DFT results

formula; symmetry; functional; intrinsic resistivity at 300 K [μΩ·cm]; experimental value
Sc5Ge3; No. 193; r2SCAN; 86.2; -
V4CrOs; No. 65; r2SCAN; 6.6; -
TbPdSb2; P4/nmm; r2SCAN; 43.0; -
Li2Cu7Ga3; No. 139; r2SCAN; 7.0; -
Sc3CO2; No. 71; r2SCAN; 12.7; -
YTaN2; Pnma; r2SCAN; 66.2; -
TmZnGe; No. 194; r2SCAN; 26.5; -
Pr2ZnBi4; No. 115; r2SCAN; 21.9; -
Ni3RuSi4; No. 6; r2SCAN; 25.1; -
Pd5InTe; P4/mmm; r2SCAN; 26.5; -
KCu4Se3; No. 123; r2SCAN; 81.5; resistivity 180 μΩ cm (single crystal, 300 K, dc four-probe)
Ti5Al2C3 MAX phase; -; r2SCAN; 15.6; -
ordered Hf0.5Zr0.5Mo2; No. 216; r2SCAN; 12.6; -
LaNi2GeAs; No. 129; PBEsol; 22.7; -
ScNi4In; F-43m; r2SCAN; 23.5; -
PmHg2Te; No. 63; r2SCAN; 57.5; -
Ru7B3; No. 186; PBEsol; 135.2; -
Zr5O2; No. 15; r2SCAN; 79.5; -
LaY2Ge4; No. 71; PBEsol; 41.2; -
LaCoSi3; No. 107; r2SCAN; 27.7; -
LiCuGe; P-6m2; PBEsol; 11.4; -
Ir2HfSi; No. 62; r2SCAN; 80.2; -
HfZrO; No. 14; r2SCAN; 42.4; -
LiCa2Al3; No. 166; r2SCAN; 21.1; -